First-principles data

Sc8InGaAl2N12 [P-1, no. 2]
functional: LDA
remark: doubtful: it includes the strain energy of another functional's geometry
energy of formation: -1.78 eV per atom

Sc2Te3 [R-3m, no. 166]
functional: PBE+D3(BJ)
energy of formation: -1.18 eV per atom

ordered W0.5Mo0.5S0.5Te1.5 [Pmc2_1, no. 26]
functional: LDA
remark: doubtful: it includes the strain energy of another functional's geometry
energy of formation: -0.39 eV per atom

ordered CdAl0.5Ga1.5Se4 [C2, no. 5]
functional: TPSS
remark: doubtful: it includes the strain energy of another functional's geometry
energy of formation: -0.68 eV per atom

In9Ga3Se9TeS2 [P31m]
functional: PBE+D3(BJ)
energy of formation: -0.48 eV per atom

CrWMo2O12 [P4, no. 75]
functional: LDA
remark: doubtful: it includes the strain energy of another functional's geometry
energy of formation: -2.18 eV per atom

Sb2Se2Te [R-3m, no. 166]
functional: PBE+D3(BJ)
energy of formation: -0.19 eV per atom

Mg6SeTe5 [P3m1, no. 156]
functional: PBE+D3(BJ)
remark: doubtful: it includes the strain energy of another functional's geometry
energy of formation: -0.82 eV per atom

Si3H [P-3m1, no. 164]
functional: r²SCAN
remark: doubtful: it includes the strain energy of another functional's geometry
energy of formation: 0.03 eV per atom

PdNb2S6 [C2/m, no. 12]
functional: PBE+D3(BJ)
energy of formation: -0.93 eV per atom

RuTi [Pm-3m, no. 221]
functional: LDA
energy of formation: -0.77 eV per atom
experimental value: formation enthalpy -154 kJ/mol (calorimetry)

SnPtS4 [C2/m, no. 12], ultrathin sheet, 1 layer
functional: PET-OMat-S (machine-learned potential)
remark: doubtful: it includes the strain energy of another functional's geometry
energy of formation: -0.40 eV per atom

β-AgMgSb
functional: PBE+D3
remark: doubtful: it includes the strain energy of another functional's geometry
energy of formation: -0.15 eV per atom

LaCu2Sn2 [P4/nmm, no. 129]
functional: PET-MAD-S 1.6 (machine-learned potential)
energy of formation: -0.49 eV per atom

Sc5N4P [I4/m, no. 87]
functional: PBE
energy of formation: -1.65 eV per atom

ordered ZnSn0.5Ge0.5N2 [Pc, no. 7]
functional: PBE+D3(BJ)
energy of formation: -0.13 eV per atom

ordered Ta0.25Nb0.75N [Pmm2, no. 25]
functional: PET-OMat-S (machine-learned potential)
energy of formation: -1.16 eV per atom

NbWS4 [Pm, no. 6]
functional: PBE
remark: doubtful: it includes the strain energy of another functional's geometry
energy of formation: -1.00 eV per atom

MnBi2Te4 [R-3m, no. 166], ultrathin sheet, 1 layer
functional: PBE+D3(BJ)
energy of formation: -0.14 eV per atom

ScIn3O6 [R3]
functional: PBE
remark: doubtful: it includes the strain energy of another functional's geometry
energy of formation: -2.01 eV per atom

ordered Mg0.25Cd0.5Zn0.25S [Pm, no. 6]
functional: SevenNet-0 (machine-learned potential)
energy of formation: -0.86 eV per atom

SiH [P-3m1, no. 164], ultrathin sheet, 1 layer
functional: r²SCAN
remark: doubtful: it includes the strain energy of another functional's geometry
energy of formation: 0.04 eV per atom

ordered InTe0.25Se0.25S0.5 [Pm, no. 6]
functional: PET-OMat-S (machine-learned potential)
remark: doubtful: it includes the strain energy of another functional's geometry
energy of formation: -0.46 eV per atom

GaAs
functional: r²SCAN
remark: doubtful: it includes the strain energy of another functional's geometry
energy of formation: -0.45 eV per atom
experimental value: formation enthalpy -71 kJ/mol (298 K)

Ca2SiCO6 [R32, no. 155]
functional: PBEsol+D3
energy of formation: -2.60 eV per atom

Mn4Fe8CoNi3 [I4mm]
functional: SevenNet-l3i5 (machine-learned potential)
energy of formation: -0.02 eV per atom

ordered CaW0.5Mo0.5O4 [I-4, no. 82]
functional: r²SCAN
remark: doubtful: it includes the strain energy of another functional's geometry
energy of formation: -2.83 eV per atom

ordered HfTi2Si0.5Ge0.5O8 [I222, no. 23]
functional: MACE-MPA-0 (machine-learned potential)
energy of formation: -3.07 eV per atom

Pb2CGe [R3m, no. 160]
functional: LDA
remark: doubtful: it includes the strain energy of another functional's geometry
energy of formation: 0.45 eV per atom

Bi2ZnS4 [I-42d, no. 122]
functional: PBE+D3(BJ)
remark: doubtful: it includes the strain energy of another functional's geometry
energy of formation: -0.51 eV per atom

ordered K0.5Li0.5NbO3 [R3, no. 146]
functional: MACE-MPA-0+D3(BJ) (machine-learned potential)
energy of formation: -2.61 eV per atom

TiVP4O14 [P1]
functional: PBE
energy of formation: -2.33 eV per atom